Computed values

Formula, Symmetry, Functional, Remark, Result, experiment
tetragonal Ru2RbAs2, I4/mmm, r2SCAN meta-GGA, -, volume 22.8 A^3/atom, -
tetragonal PtIrYSi2, P4/nmm, r2SCAN meta-GGA, -, theoretical band gap Eg 0.00 eV, -
monoclinic NaH2BCO5, P2_1, r2SCAN meta-GGA, -, ε_elec from r2SCAN 2.35, -
tetragonal ReFeCoO6, P4_2nm, r²SCAN+U, -, volume 10.7 A^3/atom, -
cubic cuprous selenide, -, r2SCAN meta-GGA, -, volume 16.1 A^3/atom, Cu2Se (F-43m): volume 16.60 Å³/atom (diffraction)
trigonal FeKTeO6, P312, r²SCAN+rVV10, -, theoretical band gap Eg 1.64 eV, -
cubic Cu2CsAs, Fd-3m, HSEsol, -, theoretical band gap Eg 1.95 eV, -
hexagonal YTlS2, P6_3/mmc, r2SCAN meta-GGA, -, volume 26.5 A^3/atom, -
tetragonal CuCs5O2S, P4/mmm, r²SCAN+rVV10, -, crystal density 4.24 g/cm^3; decomposition energy (negative if stable) 30 meV per atom; atomisation energy per atom 3.07 eV per atom, -
tetragonal ThGd4CN4, I4/mmm, r2SCAN meta-GGA, the magnetic order is undecided, magnetic moment per atom 0.00 μ_B/atom, -
GdNiP, P63/mmc, r2SCAN meta-GGA, -, volume 17.2 A^3/atom, -
tetragonal AgLuS2, I4_1md, HSE06 hybrid DFT, -, magnetic moment per atom 0.00 μ_B/atom, -
hexagonal RhYAs, P-62m, r2SCAN meta-GGA, -, crystal density 8.05 g/cm^3; decomposition energy (negative if stable) 47 meV per atom; atomisation energy per atom 5.37 eV per atom; N(EF) 0.65 per eV per atom, -
hexagonal Mn3ScB2, P6/mmm, r2SCAN meta-GGA, -, shear elastic modulus 107 GPa; Young's modulus 260 GPa, -
orthorhombic BaSi2, Pnma, "diffusion Monte Carlo on cohesion (with LDA's fixed nodes, against r²SCAN+rVV10)", -, cohesive energy correction ΔE_coh from diffusion quantum Monte Carlo -0.31 eV per atom, -
monoclinic ZnCu2B2S5, C2, r2SCAN meta-GGA, -, volume 15.1 A^3/atom, -